| crystal | space group | system | theory | remark | volume [Å³/atom] | observed |
|---|---|---|---|---|---|---|
| HfZr2GeS8 | Pmm2 | - | DFT-PBEsol | - | 19.5 | - |
| Ga3AlP4 | Cm | -2% biaxial strain in the (010) plane | SevenNet-0 (machine-learned potential) | - | 20.4 | - |
| simple cubic germanium | - | - | PW91 | - | 20.6 | Ge (Fd-3m): volume = 22.63 Å³/atom (diffraction) |
| Sn2Ge3SeTe4 | Cm | - | PET-MAD-S 1.6 (machine-learned potential) | - | 29.7 | - |
| beryllium selenide (BeSe) | P42/mnm | - | MACE-MPA-0 (machine-learned potential) | - | 18.7 | - |
| tetragonal barium dioxide | I4/mmm | +2% biaxial strain in the (110) plane | MACE-MPA-0 (machine-learned potential) | - | 17.9 | unstrained BaO2 (I4/mmm): volume = 16.33 Å³/atom (diffraction) |
| Ga3AlO6 | Cm | -0.75% uniaxial strain along [001] | DFT-PBE | - | 10.7 | - |
| BaSr2Co3O6 | C2 | - | MACE-MPA-0 (machine-learned potential) | - | 16.1 | - |
| Bi2Te2S | R3m | - | r2SCAN+rVV10 | - | 31.7 | Bi2Te2S (R-3m): volume = 32.29 Å³/atom (diffraction) |
| NbCo | Pm-3m | -0.5% uniaxial strain along [111] | DFT-PBEsol | - | 14.0 | - |
| dhcp elemental silver | - | - | DFT-PBEsol | - | 16.7 | volume = 18.04 Å³/atom (diffraction) |
| LiAg3Pd2H4 | Amm2 | +2% uniaxial strain along [100] | DFT (r2SCAN) | - | 11.3 | - |
| Ta5Nb | P2/m | +1.2% uniaxial strain along [001] | PET-MAD-S 1.6 (machine-learned potential) | - | 18.2 | - |
| NbO2 | I41/amd | - | CHGNet 0.3.0 (machine-learned potential) | - | 12.7 | NbO2 (I41/a): volume = 11.72 Å³/atom (diffraction) |
| PbHg2SSe2 | P-3m1 | - | DFT (r2SCAN) | - | 24.4 | - |
| BaCaZr2O6 | P4/mmm | - | DFT-PBEsol | - | 14.2 | - |
| CaPd2P2 | I4/mmm | - | DFT (r2SCAN) | - | 16.7 | - |
| Cu2O | Pn-3m | +4.5% biaxial strain in the (001) plane | DFT-PBEsol | - | 12.6 | unstrained Cu2O (Pn-3m): volume = 12.96 Å³/atom (diffraction) |
| SrCaZrTiO6 | P4/n | - | rigid-ion Morse (force field) | - | 12.7 | - |
| CoNi3Si8 | Pmmm | -0.75% biaxial strain in the (001) plane | DFT (r2SCAN) | - | 12.6 | - |
| Ge3Si7 | Imm2 | +1.6% biaxial strain in the (001) plane | DFT-PBEsol | - | 21.2 | - |
| bcc tantalum metal | - | - | DFT-PBE | - | 18.3 | volume = 18.06 Å³/atom (diffraction) |
| Hf2ZrMoN4 | Pmm2 | - | MACE-MPA-0 (machine-learned potential) | - | 11.6 | - |
| AgCuAl2 | Pmm2 | +4.5% uniaxial strain along [001] | EAM (force field) | doubtful: it relaxed to a cell whose proportions differ from the given one's by over 8% | 15.9 | - |
| tungsten trisulphide (WS3) | Pm-3m | - | DFT (r2SCAN) | - | 25.3 | - |
| vacancy-ordered double perovskite rubidium hexaiodopalladate(IV) | - | - | DFT-PBE | - | 41.5 | volume = 38.87 Å³/atom (diffraction) |
| rock-salt SnTe | Fm-3m | - | DFT-PBEsol | - | 31.1 | volume = 31.11 Å³/atom (diffraction) |
| SnSiO4 | P2 | - | DFT-PBEsol | - | 14.0 | - |
| TiNbN2 | P4/mmm | - | DFT (LDA) | - | 9.8 | - |
| TiZrGe2 | Cmmm | at 5 GPa | DFT (r2SCAN) | - | 17.0 | - |
| molybdenum sulfoselenide (MoSeS) | C2/m | +1% biaxial strain in the (100) plane | PBE+D3(BJ) | - | 18.9 | - |
| AlGaCO | R3m | at 20 GPa | DFT (r2SCAN) | - | 10.6 | - |